compound, space group, system, theory, remark, calculated band gap E_g [eV], experiment
Pt4ZrS7Se3, P3m1, -, HSE06 hybrid DFT, doubtful: the smearing may have much effect on the result, 0.15, -
C12H18Cd2Cl4N6Te2, P-1, -, DFT-LDA, -, 1.82, -
Pd2AlSn, P21/c, "-2.4% uniaxial strain along [001], other dimensions held", DFT (PBEsol), -, 0.00, -
Li2LaSbTe3S, Pm, -, evGW@r2SCAN, -, 1.71, -
tetragonal bismuth ferrite, -, under uniaxial strain of +1.2% in the [110] direction, PBEsol+U, -, 1.42, -
Li2RbTlTeSe, Pm, biaxially strained by +3% in the (001) plane, mTASK, -, 2.83, -
α-AgGaO2, R-3m, "+1.6% uniaxial strain along [0001], other dimensions held", WC, -, 0.49, "unstrained AgGaO2 (3-layer polytype, R-3m): band gap 2.5 eV (powder, diffuse reflectance)"
SrCl2, P63/mmc, -, DFT-LDA, -, 3.43, SrCl2 (Fm-3m): band gap 7.5 eV
Mo3W2Al4, P-3m1, -, HSE06 hybrid DFT, -, 0.00, -
BiRuO3, Pm-3m, lattice fixed to that of CrBiO3, HSE06 hybrid DFT, -, 0.00, -
Y6NiGe2, P-62m, -1% biaxial strain in the (10-10) plane, HSE06 hybrid DFT, -, 0.00, -
HgAu2SiSe3Te, Cm, -, HSE06 hybrid DFT, -, 0.39, -
AgS2TaO7, Cmcm, "+1.6% biaxial strain in the (100) plane, other dimensions held", optB88-vdW, -, 2.27, -
Mn2ThSi2, I4/mmm, moments aligned ↑↑↓, DFT (PBEsol), -, 0.00, -
TaHf2NbSi4, Pmmm, -, optB88-vdW, -, 0.00, -
VZrHfTe6, Cm, FM ordering, HSE06+D3(BJ), -, 0.00, -